Calculated properties

crystal  symmetry  system  theory  result  expt.
BaSrTa2O4N2  Pmma  -  hybrid DFT (HSE06)  calculated band gap 1.63 eV  BaSrTa2O4N2 (alloy, Pm-3m): band gap = 1.95 eV (diffuse reflectance)
LaY2Ni2CuSi5Se  Pmmn  -  DFT (r2SCAN)  bulk modulus 99 GPa  -
Ca1 O6 Ta2  Pnma  ion: Mn2+  a hybrid's calculation of manganese's light (HSE06 ΔSCF on r2SCAN+U's structure, scaled to measurement)  emission energy E_em of Mn²⁺ 2.32 eV  -
As2 Cu19  P-3  -  DFT (r2SCAN)  G 46 GPa; Young's modulus 125 GPa  -